Simulation summary

formula & space group & case & method & remark & result & expt. \\
\hline
trigonal ScYN₂ & P3m1 & Mn_Sc (site 3 of 3), site fraction 1/9 & DFT-PBE & - & lattice parameter a 3.320 Å; cell length c 16.21 Å; mean distance between the dopant and its 6 nearest neighbours 2.213 Å; relative change in volume per atom -1.703 % & - \\
monoclinic AlGaN₂ & Cm & Gaᵢ×, 48-atom supercell, referenced to the pure elements & DFT-PBEsol & doubtful: it includes the strain energy of another functional's geometry & formation energy 8.1 eV & - \\
cubic PbCs₂GeCl₆ & Fm3̄m & - & DFT-PBEsol & - & formation energy from the elements -1.5 eV/atom & - \\
Ni3Ga4 & C2/m & - & PET-OMat-S (machine-learned potential) & - & cell volume per atom 15 Å³/atom & Ni3Ga4 (Ia-3d): volume = 13.27 Å³/atom (diffraction) \\
cubic AlLaLi₂ & Fm3̄m & V_La×, supercell size: 32 atoms & DFT-r2SCAN & - & D(E) averaged from about 0.4 eV below to about 0.4 eV above EF 0.478 states/eV per atom & - \\
2H-metallic silver & - & - & PBE+D3(BJ) & - & D(E) averaged from about 0.2 eV below to about 0.2 eV above EF 0.283 states/eV per atom & - \\
rhombohedral Ga₂InScO₆ & R3 & - & DFT-PBE & - & highest Gamma-point phonon wavenumber of the calculated cell 607.9 cm⁻¹; alloy formation enthalpy from the R3c parent compounds ScGaO₃ and InGaO₃ 5.267 meV per atom & - \\
IrRu3Rh6Ni2Al12 & Fmm2 & - & DFT-PBE & - & average bond length from Ir to its 8 closest atoms 2.603 Å & - \\
monoclinic InAl₇N₄P₄ & Cm & - & DFT-r2SCAN & - & theoretical VBM–CBM gap 0.7 eV & - \\
Li8H6O6BrCl & Pm & - & DFT-PBEsol & - & cell volume per atom 11 Å³/atom & - \\
AlN & F-43m & - & DFT-r2SCAN & - & cell volume per atom 10 Å³/atom & AlN (P63mc): volume = 10.43 Å³/atom (diffraction) \\
Fe2O3 & R-3c & - & DFT-PBE & - & cell volume per atom 9 Å³/atom & volume = 10.06 Å³/atom (diffraction) \\
orthorhombic NbTi₂N₃ & Immm & - & PET-OMat-S (machine-learned potential) & without LO-TO splitting & ω_max(Γ) 549 cm⁻¹ & - \\
KTl2Bi3S6 & C2/m & - & MACE-MPA-0 (machine-learned potential) & - & cell volume per atom 28 Å³/atom & - \\
AlB4N3P2 & Cm & neutral N vacancy (site 2 of 3), 30-atom cell, from the pure elements & PET-OMat-S (machine-learned potential) & - & formation energy 4.2 eV & - \\
InGaAl10As12 & Amm2 & - & DFT-r2SCAN & - & directional harmonic mean hole mass ⟨1/mh*⟩⁻¹ 0.267 mₑ; alloy formation enthalpy from the Pmm2 parent compounds GaAl₅As₆ and InAl₅As₆ 0.779 meV per atom & - \\
AlZr₃ & - & (0001)-oriented film, with a thickness of about 10 Å & WC & - & D(E) averaged from about 0.2 eV below to about 0.2 eV above EF 1.510 states/eV per atom & - \\
monoclinic MgHgCd₃Se₅ & Cm & - & DFT-PBE & - & me* 0.06 mₑ & - \\
alpha-gallium sesquioxide & - & - & HSE06@PBE & - & theoretical VBM–CBM gap 4.4 eV & band gap = 5.1 eV (α, corundum) \\
hexagonal RuMo(112̄0) & P6̄m2 & 4.1-Å-thick slab & DFT-PBEsol & - & work function Φ 4.2 eV & - \\
rhombohedral GeBi₂Se₄ & R3m & 2D sheet, 1 monolayer & rev-vdW-DF2 & doubtful & work function Φ 5.9 eV & - \\
orthorhombic IrRhO₄(100) & Cmmm & 12.8-Å-thick slab & revPBE & doubtful: it includes the strain energy of another functional's geometry & surface energy σ 1.4 J m⁻² & - \\
cubic trilithium antimonide & - & Hᵢ×, supercell size: 32 atoms & HSEsol & doubtful: the moment doesn't fit the electron count, so bands are partly filled on this k-mesh & theoretical HOMO-LUMO gap 0.000 eV; net spin magnetic moment per cell 0.748 μB; largest atomic spin magnetic moment 0.138 μB & - \\
monoclinic Ga₄SSe₃ & Cm & - & GLLB-SC & - & me* 0.19 mₑ & - \\